compound  symmetry  case  lab value  functional  remark  result
Nb1 S8 Ti2 V1  Pmmm  -  -  DFT (LDA)  -  density of states within about 0.4 eV of the Fermi level 0.520 states/eV per atom; largest spin moment on one atom 0.000 μB
Ge1 O6 Si2  C222  on the lattice of SnSi2O6  -  DFT-PBEsol  -  mean distance to the nearest neighbour 1.666 Å; mean distance from the Ge site to its 4 nearest neighbours 1.776 Å
Sb1 Sc1 Se2 Te1  R3m  -  -  SevenNet-l3i5+D3(BJ) (machine-learned potential)  -  elastic constant C44 18.19 GPa; Poisson's ratio (Hill average) 0.322
MgGeO3  C2/m  +0.75% uniaxial strain along [100]  -  DFT-PBE  -  longest distance from Ge to its first shell of neighbours 1.841 Å; mean transverse strain -0.145 %
Al1 Co2 Mo1  P4/mmm  -  -  DFT-PBE  -  lowest optical phonon at the zone centre (negative if imaginary) 168.8 cm⁻¹
Cu2InGaO4  P-3m1  +0.5% uniaxial strain along [0001]  -  HSE06+D3(BJ)  -  calculated band gap 1.84 eV
Al1 B5 N4 P2  Cm  -  -  DFT-PBEsol  doubtful: the gap is so narrow that the bands may be crossed or inverted  calculated band gap 0.08 eV
LaYAl2O6  P4/mmm  -  -  DFT (LDA)  -  lowest optical phonon at the zone centre (negative if imaginary) -67.19 cm⁻¹
Co11 Rh1  Pmm2  -  -  DFT-PBEsol  -  longest distance from Co to its first shell of neighbours 2.524 Å
ordered W0.25Mo0.75Si2  C2/m  -  -  SevenNet-l3i5 (machine-learned potential)  -  volume 13.6 Å³/atom
ordered InSe0.5S0.5  P-6m2  -0.8% biaxial strain in the (0001) plane  -  PBE+D3(BJ)  -  electron effective mass 0.11 m_e
ordered In0.8Ga0.2Sb0.4As0.6  R3m  -  -  PET-MAD-S 1.6 (machine-learned potential)  -  shear modulus (Hill average) 24.01 GPa; Young's modulus (Hill average) 62.12 GPa; elastic constant C11 82.83 GPa; elastic constant C12 33.42 GPa; elastic constant C13 29.71 GPa; elastic constant C33 101.1 GPa
CdZn2Te3  P63mc  -  -  DFT-PBE  -  volume 32.0 Å³/atom
Pb3SnO  Pm-3m  -  -  DFT-PBEsol  -  bulk modulus 61 GPa
Al1 As1 Ga5 P5  Cm  +0.5% biaxial strain in the (001) plane  -  DFT (LDA)  -  lattice constant a 13.01 Å; lattice constant b 3.851 Å; lattice constant c 10.87 Å; density 4.107 g/cm³; mean distance to the nearest neighbour 2.302 Å; shortest distance from Al to its first shell of neighbours 2.377 Å
Sn2GeTe3  P-3m1  -  -  DFT-PBEsol  -  volume 29.3 Å³/atom
K4P3Br3  Cm  -  -  DFT-PBE  -  lattice constant b 8.172 Å; lattice constant c 9.435 Å; density 1.914 g/cm³; mean distance to the nearest neighbour 2.825 Å; β of the conventional cell 108.8 °
Ba2 Ge3 Mn1  Fddd  -  -  DFT-PBE  -  lattice constant a 8.804 Å; lattice constant b 15.26 Å; lattice constant c 20.03 Å
ordered Hf0.75Ti0.25B  Cmmm  at 3 GPa  -  DFT-r2SCAN  -  volume 13.2 Å³/atom
ordered Hg0.5Zn0.5Te  P-4m2  -4.5% uniaxial strain along [001], other dimensions held  -  Stillinger-Weber (force field)  without LO-TO splitting  highest zone-center phonon 270 cm-1
K1 O6 Sc1 Sn2  P4/mmm  -  -  DFT-PBEsol  -  volume 12.8 Å³/atom
KLa2VO6  C2/m  -  -  PBE+U  -  lattice constant a 12.67 Å; lattice constant b 5.728 Å; lattice constant c 8.838 Å; β of the conventional cell 105.7 °
Fe1 In4 Mn1 O8  F-43m  +1% biaxial strain in the (001) plane  -  DFT-PBEsol  not the ground state; doubtful  density of states within about 0.4 eV of the Fermi level 0.233 states/eV per atom; spin polarisation near the Fermi level -90.20 %
CaSnPbCl6  P312  +2.4% biaxial strain in the (0001) plane, other dimensions held  -  revTPSS  -  calculated band gap 3.05 eV
CLYC (Cs2LiYCl6)  -  -  -  GLLB-SC  doubtful  hole mass (harmonic mean over directions) 1.884 m_e
Ag2 As1 I1 Pb1  P3m1  -  -  rev-vdW-DF2  without LO-TO splitting  highest zone-center phonon 186 cm-1
Al2 K2 O7 Sb2  P-3m1  +2.4% shear strain between [1-100] and [0001]  -  r2SCAN+D3(BJ)-ATM  -  calculated band gap 3.81 eV
ordered SnS1.5Se0.5  P3m1  at 4 GPa  -  PBE+D3(BJ)  -  lattice constant a 3.657 Å; lattice constant c 10.99 Å; density 5.381 g/cm³; mean distance to the nearest neighbour 2.587 Å; shortest distance from Se to its first shell of neighbours 2.668 Å; longest distance from Se to its first shell of neighbours 2.668 Å
In5GaN6  P3m1  -1% uniaxial strain along [0001]  -  DFT (LDA)  -  volume 14.5 Å³/atom
coesite (SiO2)  C2/c  -3% biaxial strain in the (001) plane  unstrained SiO2 (C2/c): volume 11.45 Å³/atom (diffraction)  non-SCC DFTB (tight binding)  -  volume 10.6 Å³/atom
Mn1 Na5 O4  Pmn2_1  -  -  PBE+U  -  lattice constant a 7.884 Å; lattice constant b 6.064 Å; lattice constant c 5.879 Å
Au2 In1 Pd1  P4/mmm  -1% biaxial strain in the (001) plane  -  DFT-PBEsol  -  strain normal to the (001) plane 1.761 %